DFT results

Calculations on N4NbTi4 (space group I4/m) with DFT (r2SCAN) yield a volume of 11 Å³ per atom. With r2SCAN+U, we obtain for Fe2MnO5 (space group Cmcm) a volume of 11 Å³ per atom. Calculations on aluminum tantalate (AlTaO4) (space group Cmmm) with DFT (r2SCAN) yield a volume of 10 Å³ per atom. Measurements on AlTaO4 (C2/m) find a volume of 11.73 Å³/atom (diffraction). With DFT (r2SCAN), we obtain for FeAlN2 (space group I-42d) a volume of 11 Å³ per atom. Calculations on IrRhS3 (space group R-3) with r2SCAN+rVV10 yield a volume of 16 Å³ per atom. Calculations on CdO7SbSnY (space group Imma) with DFT (r2SCAN) yield a volume of 13 Å³ per atom. With r2SCAN+U, we obtain for V2W3O14 (space group P21/c) a volume of 14 Å³ per atom. With r2SCAN+rVV10, we obtain for Li2PbSnBi6 (space group R3m) a volume of 31 Å³ per atom.